How well do first-principles methods describe Hf4CuSi4 (C2/m)?

### Volume
| source | value | notes |
|---|---|---|
| r²SCAN+rVV10 | 16.19 Å³/atom | calculated |
| PBE | 16.58 Å³/atom | calculated |
| the RPA on the volume (on r²SCAN's orbitals) | 16.29 Å³/atom | calculated |
| r2SCAN | 16.31 Å³/atom | calculated |
| expt. | 16.43 Å³/atom | 296 K, diffraction |